DFT results

Q: What does r²SCAN give for MgCrH6 (space group R-3, No. 148)?
A: The calculated band gap is 0.00 eV.

Task: estimate the HSE06 result for Ta2CrMn (space group Fm-3m).
Answer: calculated band gap 0.00 eV

Task: estimate the LC-ωPBE result for SiBi4Te7 (space group P-3m1) (+1.5% biaxial strain in the (0001) plane).
Answer: calculated band gap 4.54 eV

Q: What does rSCAN give for K2MgIBr3 (space group Immm, No. 71) (under 1.5 GPa)?
A: The calculated band gap is 4.29 eV.

When V3Au (Pm-3n) is measured, the band gap is 0 eV (A15, a metal, no gap).
Q: What does BLYP give for A15 V3Au (space group Pm-3n)?
A: The calculated band gap is 0.00 eV.

Q: What does r²SCAN give for Au8In2SnPbSb4 (space group Cmmm, No. 65)?
A: The calculated band gap is 0.00 eV.

Experiment gives unstrained NbSe2 (2H, P63/mmc) a band gap of 0 eV (a metal, no gap).
Task: estimate the N12-SX result for 1T-NbSe2 (space group P-3m1) (-1.2% uniaxial strain along [11-20]).
Answer: calculated band gap 0.00 eV

Q: What does vdW-DF-cx give for TeAsI (space group Pm, No. 6) (Pm site ordering, fraction of unlike pairs = 67%)?
A: The calculated band gap is 0.62 eV.

Task: estimate the LDA result for Ga3N2As (space group I-4m2).
Answer: calculated band gap 0.00 eV

Q: What does v2-sregTM give for MgZnPt3Si (space group R3m)?
A: The calculated band gap is 0.00 eV.

Task: estimate the r²SCAN result for YSeF (space group P63/mmc).
Answer: calculated band gap 2.26 eV

Experimentally, ZnO2 (Pa-3) has a band gap of 4.6 eV (nanostructure, optical absorption).
Q: What does RS-DDH give for cubic zinc peroxide ([111] axis strained uniaxially by +3%) (remark: doubtful: the k-points may have missed a band edge, or a crossing of bands)?
A: The calculated band gap is 5.09 eV.

Q: What does HSE06 give for NbRu2Al3 (space group P4/mmm, No. 123) (under +1.12% shear between [001] and [100])?
A: The calculated band gap is 0.00 eV.

In experiments on Mg2GeO4 (spinel, Fd-3m), the optical gap is 5.1 eV (film, spectroscopic ellipsometry).
Task: estimate the r2SCANh result for magnesium orthogermanate (space group I4/mmm, No. 139) (under 16 GPa).
Answer: calculated band gap 5.04 eV

Task: estimate the HSE06+D3(BJ) result for HfPtVS6 (space group P-31m, No. 162).
Answer: calculated band gap 0.00 eV

Task: estimate the HSE06 result for RaPtCl6 (space group R-3m, No. 166) (-0.75% equibiaxial strain in (0001)).
Answer: calculated band gap 3.00 eV